[r2SCAN meta-GGA] NiPtSi (P-62m): volume per atom = 12.6 Å³/atom
[r2SCAN+rVV10] Be5B2C2 (P3m1): volume per atom = 6.7 Å³/atom
[r2SCAN meta-GGA] Fe2F5 (P2/m, #10): volume per atom = 11.4 Å³/atom
[r2SCAN meta-GGA] Rb2KTaSe4 (C2/c): volume per atom = 38.2 Å³/atom
[DFT (PBE)] YAuH2 (P-6m2): volume per atom = 13.3 Å³/atom
[r2SCAN meta-GGA] Hf4AsTe3 (P-6m2, #187): volume per atom = 22.6 Å³/atom
[r2SCAN+U+rVV10] VTl4Cl6 (Im-3m, #229): volume per atom = 32.3 Å³/atom
[r2SCAN meta-GGA] Co3Th7 (P6_3mc, #186): volume per atom = 25.3 Å³/atom [experiment: volume 25.82 Å³/atom (diffraction)]
[r2SCAN+rVV10] SnLi2Se3 (R-3, #148): volume per atom = 20.7 Å³/atom [experiment: SnLi2Se3 (Cc): volume 25.08 Å³/atom (173 K, diffraction)]
[r2SCAN+rVV10] CdNa2Se2 (P2_1/c, #14): volume per atom = 25.0 Å³/atom
[r2SCAN meta-GGA] Nb3Ba2NaO10 (Amm2, #38): volume per atom = 14.4 Å³/atom
[r2SCAN meta-GGA] Ni3KP2 (P-3m1, #164): volume per atom = 15.9 Å³/atom